At the PBE level, Fe (space group Fm-3m) shows a volume of 10.3 Å³ per atom. When Fe (Im-3m) is measured, the volume is 11.64 Å³/atom (10 K, diffraction).